DFT results

| Compound | Space group | System | Functional | Remark | Result | observed |
|---|---|---|---|---|---|---|
| nickel nitride (Ni3N) | P-6m2 | - | PET-OMat-S (machine-learned potential) | - | ΔE_f 0.21 eV/atom | Ni3N (P6322): formation enthalpy = 0.85 kJ/mol (298 K) |
| NbRu5Si4 | P4/mmm | - | r2SCAN | - | ρ_calc 9.078 g/cm³; avg. NN distance r_NN 2.511 Å; length of lattice vector a 2.911 Å; cell length c 15.34 Å; average of the 14 shortest interatomic distances from the Nb site 2.898 Å | - |
| NaLiBe2Bi2 | P-3m1 | - | PET-OMAD-S (machine-learned potential) | - | G_H 10.78 GPa; Hill-averaged Young's modulus 29.08 GPa; single-crystal elastic constant C11 86.79 GPa; single-crystal elastic constant C12 26.93 GPa; single-crystal elastic constant C13 12.71 GPa; single-crystal elastic constant C33 38.94 GPa | - |
| LaTiBiO6 | P312 | - | PBEsol+U | - | calculated minimum direct energy gap 2.100 eV | - |
| CaIrGe2 | R-3m | - | r2SCAN | without LO-TO splitting | highest Γ-point phonon frequency 219 cm⁻¹ | - |
| Ag9Pt | P4/mmm | - | HSE06 | - | calculated E_gap 0.00 eV | - |
| SrCaCdTeO6 | Cm | - | HSE06 | - | lowest q = 0 optical phonon frequency ν_opt (minus sign if imaginary) 46.18 cm⁻¹ | - |
| Ti5Al2 | C2/m | at 3 GPa | r2SCAN | - | maximum first-shell bond length around aluminum 2.945 Å; dilatation ΔV/V -2.406 % | - |
| Al6CuNi5 | Immm | - | PBEsol | - | ΔE_f -0.47 eV/atom | - |
| Zr4PdZn | Cmmm | - | HSE06 | - | calculated E_gap 0.00 eV | - |
| GaIn3As4 | P2/m | P = 6 GPa | r2SCAN | - | calculated E_gap 0.00 eV | In0.75Ga0.25As (alloy, F-43m) at ambient pressure: band gap = 0.57 eV (12 K, band-to-band photoluminescence peak) |
| Ga4AlPSb4 | R3m | - | OFR2 | - | density of states within about 0.2 eV of the Fermi energy 0.035 states/eV per atom | - |
| Ca2MgPAs | Cmc2_1 | (010) biaxial strain, ε = +0.8% | r2SCAN | - | static ε_r 14.7 | - |
| Ca2SiSe5 | Cm | - | SevenNet-l3i5 (machine-learned potential) | - | G_H 10.12 GPa; Hill-averaged Young's modulus 25.09 GPa; ν_H 0.240; longitudinal wave speed c_L in a polycrystal 2.761 km/s; polycrystalline shear wave velocity 1.616 km/s; Debye temperature from elastic constants 177.9 K | - |
| In2SnSTe2 | P3m1 | - | PBEsol | - | mean atomic volume 27.3 Å³/atom | - |
| HgInPTe | R3m | +1.5% biaxial strain in the (10-10) plane | LDA | - | density of states within about 0.2 eV of the Fermi energy 0.042 states/eV per atom; energy difference ΔE with respect to the unstrained lattice 3.751 meV per atom; average in-plane stress (tensile positive) 1.379 GPa | - |